Computed values

| Formula | Space group | measured | Method | Result |
|---|---|---|---|---|
| cubic SrTiO3 | - | formation enthalpy = -397 kcal/mol (perovskite, 298 K) | SCAN | formation energy from the elements -3.49 eV atom⁻¹ |
| cubic Cd4As2I3 | Pa-3 | volume = 30.46 Å³/atom (diffraction) | rev-vdW-DF2 | mean atomic volume 31.2 Å^3/atom |
| chalcopyrite-type ZnSnSb2 | - | - | r2SCAN+rVV10 | mean atomic volume 31.1 Å^3/atom |
| tetragonal Nb5Ge3 | - | - | MACE-MPA-0 (a learned potential that was trained on PBE), at its own relaxed structure and not DFT's | mean atomic volume 16.9 Å^3/atom |
| cubic OsTe2 | Pa-3 | - | r2SCAN0 | formation energy from the elements -0.32 eV atom⁻¹ |
| tetragonal RbPb2Br5 | I4/mcm | a = 8.445, c = 14.593 Å (tetragonal (NH4)Pb2Br5 type, 300 K, synchrotron X-ray powder diffraction) | AM05 | a-axis length 8.421 Å; length of lattice vector c 15.291 Å |
| CsTa3O6(SeO3)2 | P-3m1 | volume = 15.47 Å³/atom (293 K, diffraction) | DFT-PBE | mean atomic volume 16.6 Å^3/atom |
| orthorhombic Eu3In2P4 | Pnnm | - | RPBE | formation energy from the elements -0.85 eV atom⁻¹ |